Simulation summary

formula  symmetry  system  theory  remark  result  experiment
FeSb2  Pnnm  no spin  r²SCAN+rVV10  -  volume per atom 20 Å³ per atom  FeSb2 (Pnnm): volume 20.32 Å³/atom (diffraction)
CaTiSiO5  C2/c  -  r²SCAN  -  volume per atom 12 Å³ per atom  volume 12.44 Å³/atom (diffraction)
lanthanum nickel oxide (La₄Ni₃O₉)  Immm, No. 71  -  r²SCAN+U  -  calculated density 7.01 g/cm3; energy relative to competing phases 100 meV atom⁻¹  -
manganese iron fluoride (Mn₂FeF₆)  P4₂/mnm, No. 136  -  r²SCAN+U  -  volume per atom 13 Å³ per atom  -
Rh3Al  Pm-3m  -  r²SCAN  -  volume per atom 14 Å³ per atom  -
Cs₂Si₂S₅  I4̄2m, No. 121  -  GGA-PBE  -  calculated smallest direct gap 2.90 eV  -
Cs₂TeO₃  P3̄m1, No. 164  -  GGA-PBE  -  total magnetic moment per atom 0.0 μB per atom  -
ZrCCl₈  P1̄, No. 2  no spin  r²SCAN+rVV10  -  formation energy per atom -1.2 eV atom⁻¹  -
niobium boride (Nb₃B₄)  Immm, No. 71  -  GGA-PBE  -  calculated density 7.27 g/cm3; energy relative to competing phases -5 meV atom⁻¹; atomization energy per atom 7.36 eV atom⁻¹; electronic density of states at the Fermi level N(E_F) 0.30 per eV per atom  density 7.28 g/cm³ (orthorhombic, theoretical density)
U₇Si₂As  Aea2, No. 41  -  r²SCAN  the magnetic order is undecided  maximum local magnetic moment 2.54 μ_B; magnetization 0.41 T; magnitude of the spin polarization at the Fermi level 20 %; energetic preference for ferromagnetism over the lowest-lying alternative ordering 0.0 meV per magnetic atom  -
titanium vanadium sulfide (TiV₂S₄)  Pmna, No. 53  -  r²SCAN  -  total magnetic moment per atom 0.0 μB per atom  -
kesterite Cu₂ZnSiTe₄  -  -  r²SCAN+rVV10  -  compression modulus 60 GPa  -
aluminum boride (AlB₂)  P6/mmm, No. 191  -  r²SCAN  -  compression modulus 194 GPa  bulk modulus 170 GPa
UOs₂ intermetallic  Fd3̄m, No. 227  -  GGA-PBE  -  formation energy per atom -0.1 eV atom⁻¹  -
DyPtAuIn  R-3m  -  GGA-PBE  -  volume per atom 21 Å³ per atom  -
sodium thorium nitride (Na₂ThN₂)  P3̄m1, No. 164  -  r²SCAN  -  calculated density 6.44 g/cm3; atomization energy per atom 4.40 eV atom⁻¹  -
rubidium tin fluoride (RbSnF₃)  P31c, No. 159  -  GGA-PBEsol  -  total magnetic moment per atom 0.0 μB per atom  -
CrB-type YGe  Cmcm  -  GGA-PBE  -  formation energy per atom -0.9 eV atom⁻¹  -
lithium copper gallium arsenide (Li₂CuGaAs₂)  I4̄2d, No. 122  -  r²SCAN  -  total magnetic moment per atom 0.0 μB per atom  -
BeSiP₂  P4̄m2, No. 115  -  GGA-PBE  -  calculated density 2.45 g/cm3; atomization energy per atom 4.20 eV atom⁻¹  -
Na₃V₂Te₂O₁₂  P1, No. 1  -  HSE  -  calculated energy gap 1.9 eV  -
LiBO₂  P2/c, No. 13  -  r²SCAN+rVV10  -  volume per atom 9 Å³ per atom  LiBO2 (P21/c): volume 9.26 Å³/atom (diffraction)
2H-TaTe₂  P6₃/mmc, No. 194  -  optB86b-vdW  -  total magnetic moment per atom 0.0 μB per atom  -
Pb₂MnSiO₆  P2₁/m, No. 11  -  r²SCAN+U  -  calculated density 7.30 g/cm3; energy relative to competing phases 72 meV atom⁻¹  -